Simulation summary

## SrUO4 (space group Pbcm)
r²SCAN results
formation energy from the elements: -3.43 eV per atom
expt.: formation enthalpy = -469.9 kcal/mol (β, 298 K, solution calorimetry)

## orthorhombic Ca$_3$AsN
r2SCAN+rVV10 results
formation energy from the elements: -1.33 eV per atom

## HgMg$_3$B$_6$O$_{13}$ (space group Cmc2$_1$)
r²SCAN results
formation energy from the elements: -2.53 eV per atom

## LaAl4 (space group Imma)
r²SCAN results
formation energy from the elements: -0.34 eV per atom
expt.: LaAl4 (phase not stated): formation enthalpy = -42.2 kcal/mol, or -0.366 eV/atom (298 K)

## Hf3Zn3N (space group Fd-3m)
r2SCAN+rVV10 results
formation energy from the elements: -0.83 eV per atom

## InZrB (space group R$\bar{3}$m)
r²SCAN results
formation energy from the elements: -0.65 eV per atom

## TaMoC (space group P-3m1)
GGA-PBEsol results
formation energy from the elements: -0.42 eV per atom

## Pt$_4$Ge$_8$P (space group P4mm)
r²SCAN results
formation energy from the elements: -0.13 eV per atom

## Pt5Si4 (space group P21/m)
r²SCAN results
formation energy from the elements: -0.70 eV per atom

## Ag$_2$K$_{13}$P$_5$ (space group P6$_3$/mmc)
r2SCAN+rVV10 results
formation energy from the elements: -0.39 eV per atom

## TmMo6S8 (space group R-3)
r²SCAN results
formation energy from the elements: -1.05 eV per atom

## YMoO3 (space group Pnma)
r2SCAN+U results
formation energy from the elements: -2.96 eV per atom

## Nb$_4$TaBaRbO$_9$ (space group P4mm)
r²SCAN results
formation energy from the elements: -2.70 eV per atom

## zinc arsenide (Zn$_3$As$_2$) (space group P$\bar{3}$m1)
r2SCAN+rVV10 results
formation energy from the elements: -0.11 eV per atom
expt.: Zn3As2 (I41/acd): formation enthalpy = -136.4 kJ/mol (emf of a molten-salt cell)

## Na$_8$Li$_2$H(CH$_3$)(CN$_2$)$_4$ (space group P$\bar{1}$)
r2SCAN+rVV10 results
formation energy from the elements: -0.50 eV per atom

## Ga$_4$Mg$_5$Li$_2$Te$_{12}$ (space group P1)
r²SCAN results
formation energy from the elements: -0.76 eV per atom

## HfMgSr$_2$O$_5$ (space group Ima2)
r²SCAN results
formation energy from the elements: -3.29 eV per atom

## L12 Rh$_3$Ta (space group Pm$\bar{3}$m)
r²SCAN results
formation energy from the elements: -0.65 eV per atom

## ZnV$_2$TiC$_2$ (space group P$\bar{6}$m2)
r²SCAN results
formation energy from the elements: -0.59 eV per atom

## CuCs$_2$SbSe$_4$ (space group Fddd)
r2SCAN+rVV10 results
formation energy from the elements: -0.76 eV per atom

## InBaGe$_4$N$_7$ (space group P6$_3$mc)
r²SCAN results
formation energy from the elements: -0.37 eV per atom

## Li2Tl3AgIn6Se12 (space group C2/m)
r2SCAN+rVV10 results
formation energy from the elements: -0.74 eV per atom

## SiOSe (space group Pnma)
rev-vdW-DF2 results
formation energy from the elements: -1.56 eV per atom

## WHf$_{15}$C$_{16}$ (space group Im$\bar{3}$m)
r²SCAN results
formation energy from the elements: -1.02 eV per atom

## Heusler SnVCo$_2$
r²SCAN results
formation energy from the elements: -0.08 eV per atom

## Th$_2$N$_2$Te (space group P4$_2$/nmc)
r²SCAN results
formation energy from the elements: -1.95 eV per atom

## BeRuDyB (space group P2$_1$2$_1$2$_1$)
r²SCAN results
formation energy from the elements: -0.52 eV per atom

## AlAg$_2$O$_2$ (space group P$\bar{3}$m1)
r²SCAN results
formation energy from the elements: -1.71 eV per atom

## MnNi$_5$O$_6$ (space group C2/m)
r2SCAN+U results
formation energy from the elements: -1.35 eV per atom

## Ta$_2$CsS$_4$ (space group Pmmn)
r²SCAN results
formation energy from the elements: -1.43 eV per atom

## Na2PdPtCuAg (space group P21/m)
r²SCAN results
formation energy from the elements: -0.17 eV per atom

## Au$_2$Zr (space group I4/mmm)
r²SCAN results
formation energy from the elements: -0.64 eV per atom